First-principles data

We ran r²SCAN on Zn3Cd3SSe5 in P3m1 and found that its hole mass (harmonic mean over directions) is 0.376 m_e. We ran PET-OMat-S (machine-learned potential) on Mg2ZrGeN4 in P2/m and found that its energy of formation is -0.81 eV/atom. We ran HSE06 on Pt4In3Ge in I4/mmm and found that its energy of formation is -0.45 eV/atom. We ran BEEF-vdW on fluorite-type PtAl2 in Fm-3m and found that its volume is 17.6 Å³/atom. When it is measured, the volume is 17.20 Å³/atom (diffraction). When CdPtPd2 in P4/mmm is calculated with PBEsol, the density of states within about 0.2 eV of the Fermi level is 0.957 states/eV per atom, the mean Fermi velocity is 3.835 10⁵ m/s, the shear modulus (Hill average) is 47.90 GPa, the Young's modulus (Hill average) is 132.4 GPa, the elastic constant C11 is 230.4 GPa and the elastic constant C12 is 151.1 GPa. When Al2SbBi in P-4m2 is calculated with PBEsol, the elastic constant C33 is 71.92 GPa, the elastic constant C44 is 33.00 GPa, the Poisson's ratio (Hill average) is 0.274, the longitudinal speed of sound in a polycrystal is 3.983 km/s, the transverse speed of sound in a polycrystal is 2.223 km/s and the elastic Debye temperature is 235.6 K. We ran AM05 on BaNiF6 in R-3m (+4.5% equibiaxial strain in (0001), other strain components zero) (remark: doubtful) and found that its mean electron mass is 2.63 m_e. We ran r²SCAN on Sr4As2O in I4mm and found that its volume is 27.6 Å³/atom.